Calculations on ordered ZnS0.5Se0.5 [P-4m2] with AM05 yield an elastic stiffness constant C33 of 95.93 GPa, an elastic stiffness constant C44 of 43.46 GPa, a Poisson's ratio (Voigt–Reuss–Hill average) of 0.299, an aggregate compressional wave velocity V_P of 4.804 km/s, a transverse elastic wave velocity in the polycrystal of 2.572 km/s and an elastic Debye temperature θ_D of 310.3 K. When InN (P63mc) is measured, the volume is 15.39 Å³/atom (diffraction). Calculations on indium(III) nitride (InN) with DFT (LDA) yield a cell volume per atom of 15.0 A^3/atom. With RPBE, we obtain for KVH3 (potassium vanadium hydride) [Pm-3m] a magnetic moment per atom of 0.00 μB/atom. With DFT (PBE), we obtain for Y2InN3 (yttrium indium nitride) [Immm] a G_VRH of 90.79 GPa, a VRH-averaged elastic modulus E of 227.8 GPa, a Poisson's ratio (Voigt–Reuss–Hill average) of 0.255, an aggregate compressional wave velocity V_P of 6.510 km/s and a transverse elastic wave velocity in the polycrystal of 3.735 km/s. With DFT (PBEsol), we obtain for kappa-AlCo3C [Pm-3m] (on the lattice of MgCo3C) a G_VRH of 112.0 GPa, a VRH-averaged elastic modulus E of 286.1 GPa, an elastic stiffness constant C11 of 428.2 GPa, an elastic stiffness constant C12 of 107.7 GPa, an elastic stiffness constant C44 of 87.76 GPa and a largest local spin magnetic moment μ_spin of 0.000 μ_B. With DFT (r2SCAN), we obtain for Ca2LaMn3O7 (calcium lanthanum manganese oxide) [Pmmm] a calculated lowest unoccupied minus highest occupied band energy on the Brillouin-zone sampling grid (can exceed the band gap, 0 if smaller than 0.1 eV) of 0.00 eV. With DFT (PBE), we obtain for L12 Pt3Ga an elastic stiffness constant C44 of 94.74 GPa, a Poisson's ratio (Voigt–Reuss–Hill average) of 0.336, an aggregate compressional wave velocity V_P of 4.260 km/s, a transverse elastic wave velocity in the polycrystal of 2.118 km/s and an elastic Debye temperature θ_D of 284.9 K. In experiments on CuBiSCl2 (Cmcm), the band gap is 1.44 eV (polycrystal, optical transmission). With hybrid DFT (HSE06), we obtain for CuBiSCl2 [Cmcm] a calculated E_gap of 1.62 eV. In the lab, HfO2 (monoclinic, P21/c) at ambient pressure shows a band gap of 5.8 eV. With WC, we obtain for monoclinic HfO2 [P21/c] (at 12 GPa) a calculated E_gap of 4.53 eV. When unstrained BN (zincblende, F-43m) is measured, the static permittivity is 7.1. With PBE+D4, we obtain for BN [F-43m] (+2% biaxial strain in the (001) plane, other dimensions held) a static ε_r of 7.1. Calculations on ordered Ga0.625Al0.375As [P3m1] (P3m1 ordering, 25% unlike pairs) with PET-MAD-S 1.6 (machine-learned potential) yield a cell volume per atom of 22.9 A^3/atom. With DFT (PBEsol), we obtain for Li2CdSnS4 (lithium cadmium tin sulfide) [Pmn21] (+2.4% isotropic strain within the (001) plane) (remark: without LO-TO splitting) a highest phonon wavenumber at q = 0 (without LO–TO splitting) of 379 cm⁻¹. With HSE06@PBE, we obtain for ordered Ge1.5Si1.5N4 [R3] a calculated E_gap of 4.59 eV. With MACE-MPA-0 (machine-learned potential), we obtain for Li2CdNb2O7 (lithium cadmium niobium oxide) [I4/mmm] a heat of formation of -2.30 eV atom⁻¹. With DFT (PBE), we obtain for HfZr2Ti3N6 (hafnium zirconium titanium nitride) [P3m1] (+1% isotropic strain within the (11-20) plane) an a of 3.152 Å, a c of 15.42 Å, a crystal density of 7.428 g/cm^3, an average distance from each atom to its closest neighbor of 2.194 Å, a minimum distance from Hf to its nearest neighbors of 2.228 Å and a distance from Hf to its farthest first-shell neighbor of 2.244 Å. Calculations on RbLaCuO3 (rubidium lanthanum copper oxide) [Imm2] (at p = 2 GPa) with revTPSS yield a mean density of states in a window of roughly ±0.2 eV centred on E_F of 0.148 states/eV per atom.